Computed values

PBE+D3(BJ) run on Cu2PBr (P-6m2) finished: computed bandgap energy = 0.0 eV
LDA run on RePdS4 (P2/m), cell parameters taken from PtReS4 finished: computed bandgap energy = 0.0 eV
HSE06@PBE run on Ca3SiSe (Imma), under biaxial strain of -3% in the (001) plane, other dimensions fixed finished: computed bandgap energy = 1.0 eV
PBEsol run on Hf3SiO8 (Immm), (100) plane strained biaxially by -0.75% finished: computed bandgap energy = 2.7 eV
HSE06 run on In2SnSiO6 (I4/m) finished: computed bandgap energy = 0.0 eV
revPBE run on FeO (I-4m2), at 1.5 GPa finished: computed bandgap energy = 0.0 eV
PBE0@PBE run on InGaAlP3 (Imm2), +1.5% biaxial strain in the (001) plane finished: computed bandgap energy = 2.7 eV
PBEsol run on BiCs3SbBr9 (P3m1) finished: computed bandgap energy = 2.1 eV
PBE+D3(BJ) run on Al2PSb (R3m), at 8 GPa (remark: doubtful: the gap is so narrow that the bands may be crossed or inverted) finished: computed bandgap energy = 0.1 eV
AM05 run on Ni4CoSi10 (Immm) finished: computed bandgap energy = 0.0 eV
HSE03 run on Sn2HfS6, 2D sheet finished: computed bandgap energy = 1.6 eV
PBEsol run on Ga2Zr (Fddd) finished: computed bandgap energy = 0.0 eV
HSE06 run on In2Ga2NAs3 (Pm), +1% biaxial strain in the (100) plane, other dimensions held finished: computed bandgap energy = 0.2 eV
r²SCAN run on BaSe (Fm-3m), cell parameters taken from BaS finished: computed bandgap energy = 2.1 eV; vs lab value: unstrained BaSe (Fm-3m): band gap 3.58 eV
GW (G₀W₀@LDA) run on macedonite (TiPbO3) finished: computed bandgap energy = 3.3 eV
SCAN run on InTiO3 (R3c) finished: computed bandgap energy = 0.0 eV